Simulation summary

DFT-PBEsol predicts that VPd3Ni2SiGe2 (Pm) (+1.2% biaxial strain in the (001) plane) has a density of states within about 0.2 eV of the Fermi energy of 0.675 states/eV per atom, a spin polarization near the Fermi level of -17.45 %, a maximum site-projected spin moment of 0.974 Bohr magnetons, a strain energy of 1.638 meV/atom and a half-trace of the in-plane stress tensor (compression negative) of 1.528 GPa.
vdW-DF-C09 gives barringerite (Fe2P) (spins ferromagnetic) a density of states within about 0.2 eV of the Fermi energy of 1.136 states/eV per atom, a spin polarization near the Fermi level of -45.09 % and a maximum site-projected spin moment of 2.029 Bohr magnetons. When Fe2P (P-62m) is measured, the ordered moment is 0.92 μB (single crystal, for Fe, 77 K, polarized neutron diffraction at liquid-nitrogen temperature).
DFT (r2SCAN) gives monoclinic PdPt3GeSi3 (Pm) (+2% uniaxial strain along [010], other dimensions held) a density of states within about 0.2 eV of the Fermi energy of 0.236 states/eV per atom, a strain energy of 4.330 meV/atom and a uniaxial stress (+ tensile, − compressive) of 4.591 GPa.
DFT-PBEsol gives tetragonal TlCu2Se2 (I4/mmm) a density of states within about 0.2 eV of the Fermi energy of 0.450 states/eV per atom.
DFT-PBEsol gives B2 AlCo (+3% uniaxial strain along [111]) a density of states within about 0.2 eV of the Fermi energy of 0.440 states/eV per atom, an average Fermi velocity of 3.129 10⁵ m/s, a strain energy of 10.38 meV/atom and a uniaxial stress (+ tensile, − compressive) of 9.544 GPa.
DFT (r2SCAN) gives tetragonal Pb4AuRh (I422) a density of states within about 0.2 eV of the Fermi energy of 0.489 states/eV per atom.
vdW-DF-cx predicts that monoclinic SbNbCl8 (C2/m) (at 1 GPa) has a density of states within about 0.2 eV of the Fermi energy of 0.212 states/eV per atom.
DFT-PBE gives monoclinic PtPdSi2 (P21/m) a density of states within about 0.2 eV of the Fermi energy of 0.266 states/eV per atom.
AM05 gives orthorhombic TaSiCSn (Pmm2) a density of states within about 0.2 eV of the Fermi energy of 0.579 states/eV per atom and an average Fermi velocity of 3.482 10⁵ m/s.
optB86b-vdW gives tetragonal WVGe2Si2 (P4/mmm) (+1% biaxial strain in the (001) plane) a density of states within about 0.2 eV of the Fermi energy of 0.369 states/eV per atom, a strain energy of 3.235 meV/atom and a half-trace of the in-plane stress tensor (compression negative) of 3.702 GPa.
BLYP gives monoclinic SnBi2NiO6 (Cm) (remark: not the ground state) a density of states within about 0.2 eV of the Fermi energy of 0.040 states/eV per atom, a spin polarization near the Fermi level of -1.76 % and a maximum site-projected spin moment of 1.561 Bohr magnetons.
r2SCAN+SOC gives monoclinic Ni3CoGe2Si2 (Pm) a density of states within about 0.2 eV of the Fermi energy of 0.263 states/eV per atom.
DFT-PBE predicts that hexagonal Mn2La2N3Cl3 (P-6m2) has a density of states within about 0.2 eV of the Fermi energy of 0.205 states/eV per atom, a spin polarization near the Fermi level of 15.52 % and a maximum site-projected spin moment of 3.942 Bohr magnetons.
DFT-PBEsol gives rhombohedral VMnO3 (R-3) (at 6 GPa) (remark: doubtful) a density of states within about 0.2 eV of the Fermi energy of 0.401 states/eV per atom and a spin polarization near the Fermi level of -58.11 %.
DFT (LDA) gives a 2D sheet of SnVHf2S8 a density of states within about 0.2 eV of the Fermi energy of 0.370 states/eV per atom, a spin polarization near the Fermi level of 84.92 % and a maximum site-projected spin moment of 0.885 Bohr magnetons.
DFT-PBEsol predicts that rhombohedral AlGa2InSe6 (R3) (-0.8% biaxial strain in the (0001) plane) (remark: doubtful) has a density of states within about 0.2 eV of the Fermi energy of 0.012 states/eV per atom.